Calculated properties

Experiment gives unstrained Cu (Fm-3m) a volume of 11.81 Å³/atom (diffraction). Within DFT-PBEsol, fcc Cu (-1.5% equibiaxial strain in (001)) is found to have a V/N of 11.2 Å³/atom.
ZrTiN2 (P4/mmm) ((1,1) superlattice) was studied in DFT-r2SCAN, where its room-temperature resistivity equals 26.0 micro-ohm cm.
As measured, AgCl (Fm-3m) has a volume of 21.33 Å³/atom (diffraction). rock-salt AgCl (Fm-3m) was studied in DFT-PBEsol, where its V/N equals 20.2 Å³/atom.
Within GLLB-SC, ScCuS2 (P3m1) is found to have a conduction-band effective mass of 0.77 mₑ.
When unstrained Ca2N (R-3m) is measured, the volume is 24.02 Å³/atom (298 K, diffraction). Within revPBE, Ca2N (R-3m) (-1.5% biaxial strain in the (0001) plane) is found to have a V/N of 23.6 Å³/atom.
Within DFT-PBE, tetragonal LaC2 (I4/mmm) is found to have a D(E) averaged from about 0.2 eV below to about 0.2 eV above E_F of 0.345 states/eV per atom and an avg. Fermi velocity v_F of 7.117 10⁵ m/s.
Lu2HfB6 (R-3m) was studied in DFT-PBEsol, where its density equals 10.47 g/cm³, its average nearest-neighbor distance ⟨d_NN⟩ equals 2.064 angstrom, its a-axis lattice constant equals 5.514 angstrom, its c-axis lattice parameter equals 10.72 angstrom, its mean nearest-neighbour (NN) distance of lutetium for a coordination number of 12 equals 2.566 angstrom and its mean nearest-neighbour (NN) distance of hafnium for a coordination number of 12 equals 2.560 angstrom.
SiSn (P-6m2) (+2.25% (0001) biaxial strain, out-of-plane dimension fixed) was studied in DFT-PBE, where its energy relative to the unstrained structure equals 11.54 meV atom⁻¹ and its average in-plane stress (tensile positive) equals 2.742 GPa.
silver subfluoride (Ag2F) (P-3m1) was studied in MACE-MPA-0 (machine-learned potential), where its lowest Γ-point phonon frequency excluding acoustic modes (imaginary reported as negative) equals 79.24 cm-1.
Y2AlN3 (P-3m1) was studied in DFT-HSE06, where its computed smallest direct gap equals 2.528 eV.
In the lab, SrMoO4 (I41/a) shows a volume of 14.64 Å³/atom (298 K, diffraction). Within DFT (LDA), scheelite-type SrMoO4 (I41/a) is found to have a V/N of 13.7 Å³/atom.
antifluorite K2Se was studied in DFT-PBE, where its conduction-band effective mass equals 0.32 mₑ.